Within rMS-RPBEl, Rh3Ir5 (I-4m2) is found to have a N(E) within ~0.2 eV of E_F of 0.995 states/eV per atom.

Within r2SCAN+D3(BJ), C16H12N2O8PtS4 (P-1, triclinic) is found to have a lowest ω_opt(Γ) (< 0 if imaginary) of 51.09 1/cm.

Within OFR2, LiMgAl4 intermetallic (F-43m, cubic) (remark: doubtful) is found to have a N(E) within ~0.2 eV of E_F of 0.568 states/eV per atom.

Within PET-OMat-S+D3(BJ) (machine-learned potential), C2H7NS (Cc, monoclinic) is found to have a cell volume per atom of 9.3 Å³/atom. In the lab, it shows a volume of 9.54 Å³/atom (193 K, diffraction).

Ti8MoWCo6 (I4/mmm) (on the lattice of Ti8MoWRh6) was studied in PBEsol, where its N(E) within ~0.4 eV of E_F equals 1.083 states/eV per atom, its spin polarization near E_F equals 4.95 % and its largest local spin magnetic moment μ_spin equals 0.567 Bohr magnetons.

Within PBEsol+SOC, infinite-layer SrNiO2 is found to have a net spin moment of 0.14 μB/atom.

C13H10N4O5 (C2, monoclinic) (at a pressure of 2 GPa) was studied in LDA, where its harmonic mean of the directional hole effective masses equals 2.532 mₑ.

C4H6I2N2Zn (Cmcm, orthorhombic) (at a pressure of 0.5 GPa) was studied in SevenNet-0+D3(BJ) (machine-learned potential) (remark: without LO-TO splitting), where its top zone-centre optical mode equals 3154 1/cm.

Sc2AsPO6 (R3m, rhombohedral) was studied in HSE06, where its E_form equals -2.61 eV/atom.

LiIrSn2O6 (lithium iridium tin oxide) (R3, rhombohedral) was studied in MACE-MPA-0 (machine-learned potential), where its compression modulus equals 105 GPa.

Within MACE-MPA-0 (machine-learned potential), Mn2Se3 (manganese selenide) (P21/m, monoclinic) is found to have a cell volume per atom of 21.1 Å³/atom.

Within PBEsol, FeBi2 intermetallic (I4/mcm, tetragonal) (↑↑↓↓ spin order) (remark: doubtful) is found to have a ΔE vs. the FM-start solution of 110.3 meV per Fe atom.

BaPtCdGa2 intermetallic (I-4m2, tetragonal) (lattice fixed to that of BaPtZnGa2) was studied in r2SCAN, where its computed bandgap energy equals 0.00 eV.

Within HSE06, Ta3Co7NiAl intermetallic (P3m1, trigonal) is found to have a computed bandgap energy of 0.00 eV.

Within PBEsol, Hf3Zr2N4 (hafnium zirconium nitride) (C2/m, monoclinic) (under biaxial strain of +1.2% in the (001) plane) is found to have a N(E) within ~0.2 eV of E_F of 0.402 states/eV per atom, a total energy per atom referenced to zero strain of 4.887 meV per atom and an average in-plane normal stress (+ tensile, − compressive) of 5.033 GPa.

Sc3InGa2Al4Sb10 (C2, monoclinic) was studied in PET-MAD-S 1.6 (machine-learned potential), where its compression modulus equals 48 GPa.

Within LAK, W2CoPt intermetallic (Pmmm, orthorhombic) is found to have a N(E) within ~0.2 eV of E_F of 0.554 states/eV per atom, a Fermi-surface average of v_F of 4.631 10⁵ m/s, a spin polarization near E_F of -3.16 % and a largest local spin magnetic moment μ_spin of 1.595 Bohr magnetons.

KZnCoH6 (P312) was studied in PBEsol, where its harmonic mean of the directional hole effective masses equals 2.440 mₑ.

Within PBEsol, TiTa4Fe5 intermetallic (P4/mmm, tetragonal) is found to have a net spin moment of 0.35 μB/atom.

CdHfN2 (cadmium hafnium nitride) (I41/amd, tetragonal) was studied in HSE06, where its computed E_g (direct) equals 2.773 eV and its harmonic mean of the directional hole effective masses equals 0.550 mₑ.

Within r2SCAN+D3(BJ), CdY2Cu2 intermetallic (P4/mbm, tetragonal) (lattice fixed to that of MgY2Cu2) is found to have a N(E) within ~0.2 eV of E_F of 0.869 states/eV per atom.

Within r2SCAN, In5AlP5Sb (P3m1, trigonal) ([1-100] axis strained uniaxially by -1%) is found to have a total energy per atom referenced to zero strain of 0.545 meV per atom and an axial stress under uniaxial loading (tensile positive) of -0.773 GPa.

CaBi2O4 (calcium bismuth oxide) (Fd-3m, cubic) was studied in r2SCAN, where its E_form equals -1.72 eV/atom.

Sc2SiS (R-3m) was studied in SevenNet-l3i5 (machine-learned potential), where its polycrystalline shear modulus in the Voigt-Reuss-Hill approximation equals 39.26 GPa, its E_Hill equals 103.2 GPa, its stiffness matrix element C11 equals 135.6 GPa, its stiffness matrix element C12 equals 57.88 GPa, its stiffness matrix element C13 equals 77.48 GPa and its stiffness matrix element C33 equals 137.0 GPa.

In6Al2P3As5 (R3m, rhombohedral) was studied in LDA, where its computed bandgap energy equals 0.17 eV.

Within r2SCAN, Li3NbSeTe3 (R3m, rhombohedral) is found to have an electron band mass of 1.44 mₑ.

Bi2InO4F (C2/m) (+0.8% biaxial strain in the (001) plane) was studied in r2SCAN, where its computed bandgap energy equals 2.68 eV.

Within PBEsol, Sc2HfPd intermetallic (P4/mmm, tetragonal) is found to have a lowest ω_opt(Γ) (< 0 if imaginary) of 103.5 1/cm.

Nb5In3 intermetallic (Cmmm, orthorhombic) was studied in PET-OMAD-S (machine-learned potential), where its compression modulus equals 141 GPa.

Within GAM, K2Li4UO6 (potassium lithium uranium oxide) (P-3m1, trigonal) is found to have an E_form of -1.89 eV/atom.

C4H6O4 (P21/c, monoclinic) was studied in r2SCAN+rVV10, where its computed bandgap energy equals 3.79 eV.

Within r2SCAN, MgZn2InGaO6 (Pm) (+1% biaxial strain in the (001) plane) is found to have a d_max from In to its first coordination shell of 2.252 angstrom and a perpendicular strain ε_⊥ along the (001) normal of -0.840 %.